Zr<sub>5</sub>SiSb<sub>3</sub> (P6<sub>3</sub>/mcm)
functional: r²SCAN
atomic volume: 21.0 Å³/atom

LiBePO<sub>4</sub> (I-4)
functional: HSE06
atomic volume: 9.9 Å³/atom

Sc2Rh2In (P4/mbm)
functional: r²SCAN
net magnetization: 0.00 μB/atom

Cs2S2 (Immm)
functional: G0W0 with the Bethe-Salpeter equation (from r2SCAN)
remark: estimated for the indirect exciton, with the direct one at 2.93 eV
theoretical G0W0+BSE optical gap: 2.72 eV

MnIn<sub>2</sub>GaO<sub>6</sub> (P-6m2)
functional: r²SCAN
maximum atomic magnetic moment μ<sub>max</sub>: 3.12 μ_B
J<sub>s</sub>: 0.00 T

scheelite-type SmVO<sub>4</sub>
functional: r²SCAN
atomic volume: 12.4 Å³/atom
measured: SmVO4 (I41/amd): volume 13.89 Å³/atom (diffraction)

Li<sub>2</sub>MnFeO<sub>4</sub> (P-1)
functional: r2SCAN+U
maximum atomic magnetic moment μ<sub>max</sub>: 3.93 μ_B
J<sub>s</sub>: 0.00 T
energy change from FM to the most stable non-FM ordering: -83.4 meV per magnetic atom

CsAuUNTe (P4/nmm)
functional: r²SCAN
theoretical bandgap: 0.00 eV

CePtSi2 (Cmcm)
functional: r²SCAN
maximum atomic magnetic moment μ<sub>max</sub>: 0.87 μ_B
J<sub>s</sub>: 0.00 T
modulus of the electron spin polarization P(E<sub>F</sub>): 0.0 %
energy change from FM to the most stable non-FM ordering: -14 meV per magnetic atom
measured: ordered moment 0.45 μB (CeNiGe2-type orthorhombic, powder, for Ce, 0.3 K, neutron diffraction)

AgAuSe (Imma)
functional: HSE06
net magnetization: 0.00 μB/atom

LiMn<sub>4</sub>O<sub>8</sub> (Cm)
functional: r2SCAN+U
net magnetization: 0.38 μB/atom

CsCuCrF<sub>6</sub> (Imma)
functional: r2SCAN+rVV10
net magnetization: 0.00 μB/atom

NiCoTe<sub>2</sub> (P-3m1), double counting: fixed, kelvin: 600
functional: PBEsol+DMFT at 600 K with a fixed double counting
DMFT magnetic-ion character of the band-edge states (lesser of the two edge values, 0 if there is no gap or a broad band defines it): 0.0 %

NbOs<sub>2</sub>Ir (Cmcm)
functional: r²SCAN
atomic volume: 14.8 Å³/atom

BaI2 (P-3m1)
functional: r2SCAN+rVV10
theoretical smallest valence-to-conduction band separation at the same k-point: 4.40 eV

ScTi3C4 (Pm-3m)
functional: GGA-PBE
E<sub>form</sub>: -0.63 eV/atom

Heusler Ni<sub>2</sub>NbAl
functional: GGA-PBE
B<sub>0</sub>: 183 GPa

SbSeCl<sub>9</sub> (C2/m)
functional: r2SCAN+D4
net magnetization: 0.00 μB/atom

MnB2O4 (I-4)
functional: r2SCAN+U
pressure increase per kelvin at constant volume and 300 K from r2SCAN+U: 2.48 MPa/K

CaAuGa (Pnma)
functional: r²SCAN
theoretical bandgap: 0.00 eV

cotunnite-type MnF<sub>2</sub> (Pnma)
functional: HSE06
band gap narrowing due to parallel spin alignment (HSE06): 0.69 eV
FM-state bandgap (HSE06): 4.80 eV

Tm<sub>2</sub>TeS<sub>2</sub> (Immm)
functional: HSE06
remark: 4f levels left out
theoretical smallest valence-to-conduction band separation at the same k-point: 2.87 eV

YNi<sub>2</sub>Si (Pnma)
functional: r²SCAN
ρ: 6.47 g/cm^3
decomposition energy (negative if stable): 1 meV/atom
cohesive energy E<sub>c</sub>: 5.24 eV/atom
total density of states (TDOS) at E<sub>F</sub>: 0.46 per eV per atom

Ga4AsP3 (I-42m)
functional: HSE06
theoretical smallest valence-to-conduction band separation at the same k-point: 2.20 eV